DFT results

rev-vdW-DF2 predicts that Pb2MnTe4 (R-3m, No. 166) has a density of states N(E) averaged over approximately E_F ± 0.2 eV of 0.493 states/eV per atom, a spin polarization near E_F of 55.31 % and a highest spin magnetic moment among all atomic sites of 3.603 μ_B.

r2SCAN gives CrCo2Ge (P4/mmm) (at 4 GPa) a density of states N(E) averaged over approximately E_F ± 0.2 eV of 0.390 states/eV per atom, an average Fermi velocity of 3.109 10⁵ m/s, a spin polarization near E_F of 91.75 % and a highest spin magnetic moment among all atomic sites of 2.150 μ_B.

TASK gives double perovskite Sr2AlTaO6 (Fm-3m) (+1% uniaxial strain along [110]) a median photon energy hν for optical transitions of 11.15 eV.

PET-OMat-S (machine-learned potential) gives Co2FeSi (Fm-3m) a volume of 11.1 Å³ per atom.

Measurements on unstrained MoSi2 (C11b, I4/mmm) find a refractive index of 2.991 (single crystal, at 400 nm, along c, ellipsometry). Hartree-Fock predicts that beta-molybdenum disilicide (P6_222, No. 180) (ε = -1.5% along [11-20], all other strain components zero) has a strong optical absorption onset E_onset at 10 μm⁻¹ of 6.439 eV, a reflectance at 589 nm of 28.81 %, a refractive index n (λ = 589 nm) of 3.318, an Im(ñ) at 589 nm of 0.000, a refractive index n (λ = 193 nm) of 4.813 and an Im(ñ) at 193 nm of 0.141.

r2SCAN gives Ti3Te4 (R-3, No. 148) (biaxially strained by -1% in the (0001) plane) a (0001) out-of-plane strain of 1.171 %.

r2SCAN predicts that Hg3CdS2Se2 (Cmm2) (on the lattice of Hg3ZnS2Se2) (remark: doubtful: the gap is so narrow that the bands may be crossed or inverted) has a calculated electronic band gap of 0.04 eV.

PET-MAD-S 1.6 (machine-learned potential) gives In6Al2Sb3As5 (R3m, No. 160) (at 2 GPa) a volume of 28.3 Å³ per atom.

GW (G0W0 from r²SCAN) predicts that SnTeS4 (P2/m, No. 10) has a calculated smallest valence-to-conduction band gap at the same k-point of 1.810 eV.

rSCAN predicts that InGa3PSb3 (Amm2) (+3% biaxial strain in the (100) plane) has an E_strain of 17.06 meV per atom and an average in-plane normal stress (+ tensile, − compressive) of 3.196 GPa.

Measurements on unstrained Bi2Se3 (R-3m) find a volume of 28.38 Å³/atom (diffraction). GFN1-xTB (tight binding) predicts that rhombohedral bismuth selenide (+1% strain applied along the [11-20] axis) has a volume of 25.8 Å³ per atom.

SevenNet-0 (machine-learned potential) predicts that ZrPt3 (I4/mmm, No. 139) has a C44 of 40.57 GPa, a ν_H of 0.411, an aggregate compressional wave velocity V_P of 3.948 km/s, a v_t (polycrystal) of 1.536 km/s and a Debye temperature Θ_D from the average sound velocity of 202.6 K.

PBEsol gives Zr3PdNi3P4 (Pm) a formation energy per atom of -1.07 eV atom⁻¹.

PBEsol gives Ti2Rh2ZnGa (C2/m, No. 12) (remark: doubtful: two programs disagree under PBEsol) a refractive index n (λ = 589 nm) of 3.435.

r²SCAN+D3(BJ) gives Cu2Bi2O2SSe (P4mm, No. 99) a volume of 16.4 Å³ per atom.

In experiments on TiPt (Pm-3m), the volume is 16.26 Å³/atom (diffraction). r²SCAN-L gives TiPt (R-3m) a volume of 16.0 Å³ per atom.